- Mo2Co3Ni [P-6m2, no. 187]: GGA-PBEsol (remark: doubtful; without LO-TO splitting) top optical phonon 282 cm⁻¹
- HfAuCu4 [F-43m, no. 216], under an applied pressure of 4 GPa: PET-OMat-S (machine-learned potential) (remark: without LO-TO splitting) top optical phonon 352 cm⁻¹
- CsTlCu2Br3Cl [P1]: r²SCAN (remark: without LO-TO splitting) top optical phonon 354 cm⁻¹
- RbGaC2O6 [R-3, no. 148]: HSE (remark: without LO-TO splitting) top optical phonon 1461 cm⁻¹
- Cs2KCuF6 [Fm-3m, no. 225], -1.6% (111) biaxial strain: r²SCAN (remark: without LO-TO splitting) top optical phonon 498 cm⁻¹
- InBP2 [Pmc21]: GGA-PBEsol (remark: without LO-TO splitting) top optical phonon 695 cm⁻¹
- ScSeF [C2/m, no. 12]: HSE06+D3(BJ) (remark: without LO-TO splitting) top optical phonon 394 cm⁻¹
- Zr2PtS6 [P-3m1, no. 164], uniaxial strain ε = +1% along [1-100]: HSE06+D3 (remark: without LO-TO splitting) top optical phonon 370 cm⁻¹
- Nb5Mo [Cmmm, no. 65]: HSE (remark: without LO-TO splitting) top optical phonon 245 cm⁻¹
- CaAuAs [P63mc, no. 186]: GGA-PBEsol (remark: without LO-TO splitting) top optical phonon 224 cm⁻¹
- FeNi2Te4 [C2/m, no. 12], under an applied pressure of 10 GPa: HSE (remark: without LO-TO splitting) top optical phonon 276 cm⁻¹
- ZrRuZn [P-62m, no. 189]: GGA-PBEsol (remark: without LO-TO splitting) top optical phonon 229 cm⁻¹
- Pb2SrS3 [P-3m1]: WC (remark: without LO-TO splitting) top optical phonon 246 cm⁻¹
- CdSnO2 [I-42d, no. 122]: MACE-MPA-0 (machine-learned potential) (remark: without LO-TO splitting) top optical phonon 312 cm⁻¹
- RhCuAl6 [Fm-3m, no. 225]: GGA-PBEsol (remark: without LO-TO splitting) top optical phonon 404 cm⁻¹
- In3AsS2Se4 [Cm]: r2SCAN+D3(BJ) (remark: without LO-TO splitting) top optical phonon 265 cm⁻¹
- Ba2AuBi [Fm-3m]: PBEsol+D3(BJ) (remark: without LO-TO splitting) top optical phonon 95 cm⁻¹
- Sc2NbSiO7 [Cm]: r²SCAN (remark: without LO-TO splitting) top optical phonon 1007 cm⁻¹
- Bi2Sc2AlN5 [R3m, no. 160]: GGA-PBEsol (remark: without LO-TO splitting) top optical phonon 599 cm⁻¹
- HgInPTe [R3m], +3% biaxial strain in the (10-10) plane: PET-MAD-S 1.6 (machine-learned potential) (remark: without LO-TO splitting) top optical phonon 285 cm⁻¹
- LaAu2Zn2 [I4/mmm, no. 139], uniaxial strain ε = +1.5% along [001]: MACE-MPA-0 (machine-learned potential) (remark: without LO-TO splitting) top optical phonon 139 cm⁻¹
- Sb4Se4TeS [P2/m], -1.5% biaxial strain in the (001) plane: rVV10 (remark: without LO-TO splitting) top optical phonon 196 cm⁻¹
- chalcostibite copper antimony disulfide: r²SCAN (remark: without LO-TO splitting) top optical phonon 340 cm⁻¹ [lab value: CuSbS2 (orthorhombic chalcostibite, Pnma): highest zone-centre phonon = 332 cm⁻¹ (film, Raman spectroscopy)]
- Nb3Co2In3 [P-62m, no. 189]: GGA-PBEsol (remark: without LO-TO splitting) top optical phonon 215 cm⁻¹